vdW-DF-cx gives Sc<sub>3</sub>CrO<sub>6</sub> [R-3, no. 148] a lattice constant a of 8.747 Å and a lattice constant c of 10.175 Å. As measured, it has a = 8.82, c = 10.22 Å.

LAK predicts that CrS [C2/c, no. 15] has a lattice constant a of 4.021 Å, a lattice constant b of 5.964 Å, a lattice constant c of 6.318 Å and a cell angle β of 105.40 degrees.

vdW-DF3-opt2 gives BiVO2(SeO3)2 [P21/c] a lattice constant a of 6.784 Å, a lattice constant b of 7.156 Å, a lattice constant c of 27.112 Å and a cell angle β of 90.44 degrees.

MS2 predicts that alpha-CuGaO<sub>2</sub> has a lattice constant a of 2.971 Å and a lattice constant c of 17.158 Å. Experiment gives it a = 2.977, c = 17.171 Å (delafossite).

MS2 gives Na<sub>2</sub>Ti<sub>3</sub>O<sub>7</sub> [P2<sub>1</sub>/m, no. 11] a lattice constant a of 8.540 Å, a lattice constant b of 3.788 Å, a lattice constant c of 9.126 Å and a cell angle β of 101.61 degrees.

BEEF-vdW gives Ba<sub>3</sub>Gd<sub>2</sub>P<sub>4</sub>S<sub>16</sub> [Pbcn, no. 60] a lattice constant a of 19.554 Å, a lattice constant b of 10.486 Å and a lattice constant c of 12.926 Å. As measured, it has a = 19.127, b = 10.28, c = 12.648 Å (293 K, diffraction, on the paper's own axes).

r²SCAN gives hexagonal MnPtGa [P63/mmc] a lattice constant a of 4.322 Å and a lattice constant c of 5.601 Å. As measured, it has a = 4.334, c = 5.583 Å (single crystal, 300 K, single-crystal X-ray diffraction).

PBE0 predicts that BeAl<sub>6</sub>O<sub>10</sub> [P2<sub>1</sub>/c, no. 14] has a lattice constant a of 8.911 Å, a lattice constant b of 13.802 Å, a lattice constant c of 9.540 Å and a cell angle β of 90.03 degrees.

BEEF-vdW predicts that MnNi [P4/mmm, no. 123] has a lattice constant a of 2.598 Å and a lattice constant c of 3.579 Å. In the lab, it shows a = 2.61, c = 3.49 Å (diffraction).

BEEF-vdW gives LuFe2O4 [R-3m] a lattice constant a of 3.450 Å and a lattice constant c of 25.537 Å. When it is measured, a = 3.441, c = 25.239 Å (polycrystal, laboratory XRD).

vdW-DF3-opt2 gives rutile FeF<sub>2</sub> [P4<sub>2</sub>/mnm, no. 136] a lattice constant a of 4.657 Å and a lattice constant c of 3.337 Å. When it is measured, a = 4.69, c = 3.31 Å (rutile).

rVV10 gives CsYTe<sub>3</sub>O<sub>8</sub> [R-3, no. 148] a lattice constant a of 7.429 Å and a lattice constant c of 29.245 Å. As measured, it has a = 7.377, c = 28.933 Å (298 K, diffraction).